LiAsO3 (lithium metaarsenate) in No. 167, biaxial ε_∥ = +1%, (0001) plane
functional: PBEsol
remark: doubtful
hole effective mass (harmonic mean over directions): 1.446 m₀

Hf1 O6 Sn1 Zr1 in No. 156, at 5 gigapascals
functional: PET-OMat-S (machine-learned potential)
cell volume per atom: 10.9 Å³ per atom

ordered NaTa0.5Nb0.5Se3 in No. 146
functional: SevenNet-0 (machine-learned potential)
remark: without LO-TO splitting
maximum zone-center phonon frequency (no LO-TO splitting): 266 cm⁻¹

Au4 Mg1 Sn1 in No. 216
functional: rSCAN
electronic density of states near the Fermi level (within about 0.2 eV): 0.287 states/eV per atom

FeB-type TiSi in Pnma
functional: PET-OMAD-S (machine-learned potential)
lowest optical phonon frequency at Γ (imaginary shown as negative): 171.5 cm⁻¹

Al1 Co1 Nb2 S2 in No. 6, [100] axis strained by -1.5%, remaining dimensions unchanged
functional: LDA
electronic density of states near the Fermi level (within about 0.2 eV): 0.379 states/eV per atom

Ca1 Cd1 Ge1 P2 in No. 186
functional: SevenNet-l3i5 (machine-learned potential)
second-order elastic constant C44: 9.64 GPa
ν_H: 0.347
longitudinal sound velocity v_l (polycrystalline): 3.847 km/s
speed of sound (shear waves, polycrystal): 1.863 km/s
Debye characteristic temperature from elastic data: 216.6 K

ordered InTe0.25Se0.25S0.5 in No. 156
functional: PBE+D3
lowest optical phonon frequency at Γ (imaginary shown as negative): 19.23 cm⁻¹

B2 Fe2 Mn1 Pd1 in No. 35, biaxial ε_∥ = +1%, (100) plane
functional: PBEsol
net magnetization: 0.83 μB/atom

Al2 Ta1 Ti1 in No. 12, [010] axis strained uniaxially by +0.75%
functional: LDA
electronic density of states near the Fermi level (within about 0.4 eV): 0.620 states/eV per atom

moissanite-6H (silicon carbide), biaxially strained by +4.5% in the (0001) plane, cell otherwise fixed
functional: HSE06@PBE
theoretical direct band gap: 4.036 eV
expt.: unstrained SiC (cubic, F-43m): smallest direct gap = 6.0 eV (300 K)

FeAl in Pm-3m, -1.2% biaxial strain in the (001) plane
functional: MEAM (force field)
cell volume per atom: 12.4 Å³ per atom
expt.: unstrained FeAl (Pm-3m): volume = 12.32 Å³/atom (diffraction)

ordered In0.25Sc0.25Al0.5N in No. 156
functional: PET-MAD-S 1.6 (machine-learned potential)
compression modulus: 172 GPa

ScN (scandium nitride) in No. 186, in the unit cell of GaN
functional: HSE03
theoretical direct band gap: 4.126 eV
expt.: unstrained ScN (rock-salt, Fm-3m): smallest direct gap = 2.1 eV

ordered PbSe0.5Te0.5 in No. 123, [110] axis strained uniaxially by -0.75%
functional: PBE
cell volume per atom: 32.7 Å³ per atom

ordered ZrS1.5Se0.5, 2D sheet, ε_biax = +1.6% in plane
functional: PBEsol
E_vac − E_VBM: 6.70 eV